Crystal; Symmetry; Theory; Result; expt.
TmCo₄Sn₆; #121; r2SCAN meta-GGA; lowest E_f (antisite pair) 1.42 eV; -
GaRhO₃ (0001); #148; r2SCAN meta-GGA; E_vac − E_VBM 5.3 eV; -
IrSiS; #14; r2SCAN meta-GGA; "lightest principal electron mass 0.56 m_0; electron effective mass in the heaviest direction 1.77 m_0; interband spacing to the next-higher band at the electron band edge 0.43 eV; smallest vertical gap to the next band up among states near the conduction band edge 0.12 eV; splitting between the spin-up and spin-down conduction band minima 0.00 eV; lowest hole effective mass in any crystal direction 0.31 m_0"; -
TiAu; #63; r2SCAN meta-GGA; cell volume per atom 17 A^3/atom; TiAu (Pm-3m): volume 17.23 Å³/atom (diffraction)
VO(AsO4)·2H2O; Pc; r²SCAN+D4; net magnetization 0.0 μB/atom; -
Pt₃CuSn₄; #164; r2SCAN meta-GGA; formation enthalpy -0.5 eV atom⁻¹; -
Zr3Se; P42/n; r2SCAN meta-GGA; "ρ 7.10 g/cm3; energy relative to competing phases 5 meV atom⁻¹; cohesive energy Ec 5.69 eV atom⁻¹; N(EF) 0.66 per eV per atom"; -
Li₃GeBO₅; #33; r2SCAN meta-GGA; "shear modulus 63 GPa; Young's modulus (Y) 158 GPa"; -